First-principles data

Cr2MoMn (space group R-3m); AM05 (remark: doubtful); magnetic moment per atom 0.07 μB/atom
Sr2Mn2OS2F2 (space group No. 139); r²SCAN+rVV10; magnetic moment per atom 0.00 μB/atom
iron cobalt palladium nitride (FeCo2PdN) (space group No. 123), [110]–[001] shear strain: +1.12%; DFT-HSE06; magnetic moment per atom 1.42 μB/atom
Mn2CoGe (space group F-43m), -3% biaxial strain in the (001) plane, other dimensions held; DFT (LDA); magnetic moment per atom 0.74 μB/atom [experiment: unstrained Mn2CoGe (F-43m): saturation moment per atom = 0.7475 μB (polycrystal, 5 K, SQUID)]
Co-Cu-Ag-Al compound Co4CuAgAl2 (space group No. 65); DFT (LDA); magnetic moment per atom 0.50 μB/atom
NbReSeTe3 (space group No. 156); optB88-vdW (remark: doubtful: a missing or small moment may come from starting with too little spin, or none); magnetic moment per atom 0.02 μB/atom
karelianite (vanadium sesquioxide), biaxially strained by -2% in the (10-10) plane; DFT-HSE06; magnetic moment per atom 0.80 μB/atom
InGeCrF6 (space group No. 143), under uniaxial strain of +1.5% in the [11-20] direction, other dimensions fixed; DFT (LDA); magnetic moment per atom 0.33 μB/atom
La4Ti2MgZnN2 (space group No. 139); DFT-HSE06; magnetic moment per atom 0.31 μB/atom
NiO (space group R-3m); r²SCANh; magnetic moment per atom 0.00 μB/atom
Hf-Os-Co-Ga compound HfOsCoGa (space group No. 216), same cell size and shape as HfFeCoGa; DFT-PBEsol; magnetic moment per atom 0.00 μB/atom
iron cobalt aluminum carbide (FeCo2AlC) (space group No. 123), biaxially strained by +2% in the (100) plane; revTPSS; magnetic moment per atom 0.30 μB/atom
Cu-Co compound Cu8Co (space group No. 139); vdW-DF-cx; magnetic moment per atom 0.13 μB/atom
manganese vanadium phosphide (MnV3P2) (space group No. 107); LAK; magnetic moment per atom 0.68 μB/atom
xenotime-type gadolinium arsenate, [110]–[001] shear strain: +2.25%; DFT-HSE06; magnetic moment per atom 1.17 μB/atom
Ti-Fe-Co-Au compound TiFe2Co2Au (space group No. 44), biaxially strained by +2% in the (001) plane; DFT (LDA) (remark: doubtful); magnetic moment per atom 1.07 μB/atom